DFT results

crystal; space group; case; method; remark; result; expt.
NbNi2; Immm; -; r2SCAN; -; volume 12.8 Å3/atom; -
VMoGe4; Cmmm; 1 + 1 superlattice; r²SCAN+SOC; -; volume 14.8 Å3/atom; -
Ge1 Pt1 Si2 Sr1; I4mm, no. 107; -; r2SCAN; -; "ρ_calc 7.104 g/cm^3; mean nearest-neighbor separation 2.611 Å; a-axis lattice constant 4.368 Å; lattice parameter c 10.08 Å; avg. distance from Si to its 4 NNs 2.521 Å"; -
Nb2Cr3Co; R-3m; -; MACE-MPA-0 (machine-learned potential); -; "single-crystal elastic constant C44 71.14 GPa; Poisson's ratio (Hill) 0.332; polycrystalline P-wave velocity 5.964 km s⁻¹; transverse elastic wave velocity in the polycrystal 2.990 km s⁻¹; θ_D from the mean sound velocity 417.5 K"; -
Ca1 Ga3 Li1; I-4m2, no. 119; -; rev-vdW-DF2; -; N(E) within ~0.4 eV of E_F 0.356 states/eV per atom; -
CaCuAuSn2; P2/m; 1 + 1 superlattice; PET-MAD-S 1.6 (machine-learned potential); -; "arithmetic mean of the Voigt and Reuss shear moduli 20.68 GPa; VRH-averaged elastic modulus E 56.31 GPa; Poisson's ratio (Hill) 0.362; polycrystalline P-wave velocity 3.496 km s⁻¹; transverse elastic wave velocity in the polycrystal 1.627 km s⁻¹; θ_D from the mean sound velocity 192.2 K"; -
Cu2ScAlO4; R-3m; 1 + 1 superlattice; HSE06; -; median optical transition energy 7.505 eV; -
Hf1 Ni4 Si4 Zr1; Cmmm, no. 65; superlattice, 1/1 stacking; WC; doubtful: it includes the strain energy of another functional's geometry; E_form -0.84 eV/atom; -
Bi2 O3; P-3m1, no. 164; -; PBEsol; -; bulk modulus B 126 GPa; Bi2 O3 (alpha, monoclinic, P21/c): bulk modulus 85.4 GPa (powder, 300 K, high-pressure synchrotron XRD)
Gd1 Pd2 Zr2; I4/mmm, no. 139; -; PBEsol; -; "ρ_calc 8.257 g/cm^3; mean nearest-neighbor separation 2.789 Å; a-axis lattice constant 4.596 Å; lattice parameter c 10.52 Å; avg. distance from Gd to its 18 NNs 3.547 Å"; -
Co1 Se1; -; two-dimensional structure, two stacked monolayers, same orientation, selenium over hollow sites; rVV10; -; theoretical VBM–CBM gap 0.00 eV; -
Ti2Cu3Ag3; Pmm2; 1 + 1 superlattice; MS0; doubtful: it includes the strain energy of another functional's geometry; E_form -0.01 eV/atom; -
Co4 Mn1 Sn2 Ti1; P4/nmm, no. 129; superlattice, 2/2 stacking; PBEsol; -; total magnetic moment per atom 0.88 μB per atom; -
Al1 Se1; I4/mmm, no. 139; -; PBE0; -; theoretical VBM–CBM gap 1.39 eV; -
ZnCN2; R-3m; -; PET-MAD-S 1.6 (machine-learned potential); -; bulk modulus B 119 GPa; -
Co1 Fe1 Pt6; Fm-3m, no. 225; superlattice, 1/1 stacking; HSE06; doubtful: it includes the strain energy of another functional's geometry; E_form -0.42 eV/atom; -
In2 O6 Sb1 Sc1; R3, no. 146; superlattice, 1/1 stacking; PBEsol; -; E_form -1.95 eV/atom; -
O1 Sc2 Zr1; P6_3/mmc, no. 194; -; SevenNet-l3i5 (machine-learned potential); doubtful: it relaxed to a cell whose proportions differ from the given one's by over 8%; "single-crystal elastic constant C44 27.17 GPa; Poisson's ratio (Hill) 0.332; polycrystalline P-wave velocity 5.272 km s⁻¹; transverse elastic wave velocity in the polycrystal 2.644 km s⁻¹; θ_D from the mean sound velocity 350.5 K"; -
Sr2MgH6; P-3m1; -; rSCAN; doubtful; hole effective mass m_h* harmonically averaged over directions 0.559 mₑ; -
Pt1 Se4 Ta1; P-3m1, no. 164; superlattice, 1/1 stacking; r²SCAN+D3(BJ); -; E_form -0.65 eV/atom; -
Ca3MgC; Pm-3m; -; PBEsol; -; E_form 0.15 eV/atom; -
Ag2 Au8 Nb1 Ta1; P4/mmm, no. 123; superlattice, 1/1 stacking; GAM; -; N(E) within ~0.4 eV of E_F 0.528 states/eV per atom; -
As1 Ba1 Co2 Ga1; Cmme, no. 67; superlattice, 2/2 stacking; PBEsol; -; "spin polarization P close to the Fermi level 2.09 %; highest spin moment of any atom 0.252 μ_B"; -
LaGdTa2O8; P2; 1 + 1 superlattice; HSE06; -; total magnetic moment per atom 0.58 μB per atom; -